Task: estimate the HSE result for SiCH2Br2 [C222_1].
Answer: calculated E_gap 5.7 eV

Q: What does HSE give for wurtzite GaN [P6_3mc]?
A: The calculated E_gap is 3.2 eV.
When it is measured, the band gap is 3.36 eV (300 K, direct).

Task: estimate the HSE result for VSnKO4 [Cmcm].
Answer: calculated E_gap 3.1 eV

Q: What does HSE give for AgK2P [Cmcm]?
A: The calculated E_gap is 1.8 eV.

Q: What does HSE give for Zn2SrP2 [P-3m1]?
A: The calculated E_gap is 1.5 eV.
As measured, it has a band gap of 1.7 eV (powder, diffuse reflectance).

Task: estimate the DD-r2SCANH with spin-orbit coupling result for Au2RbCs4Cl3 [P2/m].
Answer: calculated E_gap 3.7 eV

Task: estimate the HSE result for K2Te3 [Immm].
Answer: calculated E_gap 1.3 eV

Q: What does r²SCAN give for Ti3CO [R3m]?
A: The calculated E_gap is 0.0 eV.

Task: estimate the HSE result for TlInSe2 [R-3m].
Answer: calculated E_gap 0.5 eV
In experiments on TlInSe2 (I4/mcm), the band gap is 1.2 eV (indirect).

Task: estimate the r2SCAN+rVV10 result for LiICl4 [P-1].
Answer: calculated E_gap 2.3 eV

Task: estimate the HSE06+D3 result for ZrLiCl4 [P2/m].
Answer: calculated E_gap 1.1 eV

Q: What does HSE give for Rb2HfF6 [Fm-3m]?
A: The calculated E_gap is 9.3 eV.

Task: estimate the HSE result for Sc(CN2)F [C2/c].
Answer: calculated E_gap 4.8 eV

Q: What does r2SCAN+rVV10 give for BaS3 [P-421m]?
A: The calculated E_gap is 1.8 eV.
In the lab, BaS3 (P-421m) shows a band gap of 2.6 eV (film, 295 K, optical transmission).

Task: estimate the HSE result for ScCsI4 [I4_1/a].
Answer: calculated E_gap 4.0 eV

Q: What does HSE give for Ge2SeCl2 [P-3m1]?
A: The calculated E_gap is 1.9 eV.

Task: estimate the HSE result for V2ZrSrO8 [C2/m].
Answer: calculated E_gap 4.5 eV

Task: estimate the HSE result for Li2Te [F-43m].
Answer: calculated E_gap 3.0 eV

Task: estimate the HSE06+D3 result for SrNaAs [Pnma].
Answer: calculated E_gap 2.0 eV

Task: estimate the HSE06 with spin-orbit coupling result for Cu3KTe2 [C2/m].
Answer: calculated E_gap 1.3 eV

Q: What does HSE give for CaZrB2O6 [R-3]?
A: The calculated E_gap is 6.3 eV.

Task: estimate the HSE result for Cs2GeV2O8 [P-3].
Answer: calculated E_gap 4.8 eV

Q: What does HSE give for In4Cd5Ag2Se12 [P2_1]?
A: The calculated E_gap is 1.4 eV.

Task: estimate the HSE result for TaHg2LiF8 [P-1].
Answer: calculated E_gap 4.7 eV